compound & symmetry & experiment & method & result \\
\hline
CaAg2SnO4 & C2/c & - & HSE06 & calculated least direct gap 2.46 eV \\
schafarzikite-type MgSb2O4 & - & - & HSE06 & calculated least direct gap 3.42 eV \\
Ge4Te3Se & R3m & - & HSE06 & calculated least direct gap 0.48 eV \\
NiTcSbO7 & P-3 & - & r2SCAN+U+rVV10 & calculated least direct gap 3.51 eV; calculated band gap with spin-orbit coupling 3.46 eV \\
Ga3BO6 & Pnma & - & HSE06 & calculated least direct gap 5.08 eV \\
IrPS & P213 & - & HSE06 & calculated least direct gap 3.19 eV; calculated band gap with spin-orbit coupling 2.62 eV \\
CoHPO3·H2O & Ama2 & - & r2SCAN+U+rVV10 & calculated least direct gap 3.55 eV \\
SiC & P-3m1 & SiC (cubic, F-43m): smallest direct gap = 6.0 eV (300 K) & HSE06 & calculated least direct gap 2.83 eV \\
Li3PO4 & P-43m & Li3PO4 (Pnma): optical gap = 8.16 eV (single crystal, 293 K, optical absorption edge at K = 100 cm-1) & r²SCAN & calculated least direct gap 7.15 eV \\
normal spinel MgGa2O4 & - & density = 5.298 g/cm³ (spinel, X-ray density) & HSE06 & calculated least direct gap 5.15 eV; density 5.22 g/cm³ \\
LaMoN3 & C2/c & - & HSE06 & calculated least direct gap 3.11 eV \\
LaAgBiSb3O11 & P23 & - & HSE06 & calculated least direct gap 2.16 eV \\